Calculated properties

[MACE-MPA-0 (machine-learned potential)] La2Au4AgIn [R-3m] (remark: doubtful: it relaxed to a cell whose proportions differ from the given one's by over 8%): B0 = 66 GPa
[PET-OMat-S (machine-learned potential)] Mo2F5 [C2/c] (remark: not the ground state): B0 = 25 GPa
[SevenNet-0 (machine-learned potential)] cubic CsRbTiCl6 [#216]: B0 = 10 GPa
[MACE-MPA-0 (machine-learned potential)] trigonal Ag2GaAlO4 [#164]: B0 = 148 GPa
[GFN1-xTB (tight binding)] cubic Ga4As3N [#215]: B0 = 64 GPa
[PET-OMat-S (machine-learned potential)] Ir3MgN [Pm-3m]: B0 = 231 GPa
[EAM (force field)] Pd2PtNi5 [Cmmm]: B0 = 180 GPa
[DFT-PBE] rock-salt HfN: B0 = 268 GPa [observed: bulk modulus 306 GPa (rock salt, from single-crystal elastic constants)]
[GFN1-xTB (tight binding)] rock-salt TiC: B0 = 273 GPa [observed: bulk modulus 242 GPa (NaCl structure, from elastic constants)]
[PET-MAD-S 1.6 (machine-learned potential)] monoclinic NbTiGeSi3 [#5]: B0 = 142 GPa
[PET-OMAD-S+D3(BJ) (machine-learned potential)] trigonal Ga3SbPAs [#156]: B0 = 66 GPa
[PET-OMAD-S+D3(BJ) (machine-learned potential)] trigonal Cd2AsBr [#156], fixed Cd2AsI cell: B0 = 19 GPa
[RPBE] ZrTa [Cmmm]: B0 = 133 GPa
[PET-MAD-S 1.6 (machine-learned potential)] monoclinic NaRb3H4 [#5]: B0 = 14 GPa
[SevenNet-0 (machine-learned potential)] monoclinic Ga5AlAs6 [#8]: B0 = 60 GPa
[DFT-PBEsol] cubic ZrIn3 [#221]: B0 = 84 GPa
[SevenNet-0+D3(BJ) (machine-learned potential)] rhombohedral In2GaAlO6 [#146]: B0 = 181 GPa
[SevenNet-l3i5 (machine-learned potential)] Zn3SeTe2 [P63mc]: B0 = 47 GPa
[PET-OMAD-S (machine-learned potential)] hexagonal WO3 [#191]: B0 = 177 GPa [observed: WO3 (P21/c): bulk modulus 27 GPa]
[MACE-MPA-0 (machine-learned potential)] TiP [Fm-3m]: B0 = 114 GPa
[SevenNet-0 (machine-learned potential)] trigonal VSiC2 [#156]: B0 = 199 GPa
[SevenNet-0 (machine-learned potential)] trigonal Nb2VCN2 [#164]: B0 = 301 GPa
[SevenNet-0 (machine-learned potential)] monoclinic Ga6P3AsSb2 [#6]: B0 = 56 GPa
[DFT (LDA)] monoclinic CdHgI4 [#12]: B0 = 24 GPa
[MACE-MPA-0 (machine-learned potential)] tetragonal GaBP2 [#115], fixed InBP2 cell: B0 = 48 GPa
[DFT (r2SCAN)] cristobalite-type BPO4 [#82]: B0 = 64 GPa [observed: bulk modulus 56 GPa (powder, high-pressure X-ray diffraction)]
[DFT-PBEsol] rock-salt TaC [#225]: B0 = 345 GPa [observed: bulk modulus 344 GPa (room-temperature experiment of Brown et al. 1966)]
[CHGNet 0.3.0 (machine-learned potential)] beta-Co: B0 = 121 GPa [observed: bulk modulus 187 GPa (fcc)]
[PET-MAD-S 1.6 (machine-learned potential)] ZnHfP2 [R3m]: B0 = 70 GPa
[PET-MAD-S 1.6 (machine-learned potential)] rhombohedral YGaN2 [#166]: B0 = 185 GPa
[DFT-PBE] wurtzite InP [#186]: B0 = 60 GPa [observed: InP (cubic, F-43m): bulk modulus 71 GPa]
[PET-MAD-S 1.6 (machine-learned potential)] Cd2AsI [R-3m]: B0 = 44 GPa